Computed values

formula & space group & system & theory & remark & result & lab value \\
\hline
MgIn2Se4 & P-42m & - & DFT-PBEsol & - & formation energy per atom -0.71 eV atom⁻¹ & - \\
AlAsGeSe & P3m1 & on the lattice of AlAsSiSe & mTASK & - & theoretical min. direct gap 2.904 eV & - \\
monoclinic CuNbO3 & C2/m, #12 & - & DFT-r2SCAN & - & mean atomic volume 13.8 A^3/atom & volume = 13.54 Å³/atom (diffraction) \\
rock-salt calcium telluride & Fm-3m, #225 & -2.4% biaxial strain parallel to (001) & PBEsol+D3(BJ) & - & theoretical band gap 1.06 eV & unstrained CaTe (Fm-3m): optical gap = 4.1 eV \\
rhombohedral Sr2CuGa & R3m, #160 & - & MACE-MPA-0 (machine-learned potential) & without LO-TO splitting & highest optical phonon frequency at Γ 149 1/cm & - \\
monoclinic Ta3Ge5As & C2, #5 & - & DFT-PBEsol & - & mean atomic volume 15.9 A^3/atom & - \\
CrAuSe4 & P2/m & - & DFT-PBEsol & - & mean atomic volume 21.3 A^3/atom & - \\
tetragonal Ba3Sn2S7 & I4/mmm, #139 & - & DFT-HSE06 & - & theoretical band gap 0.00 eV & - \\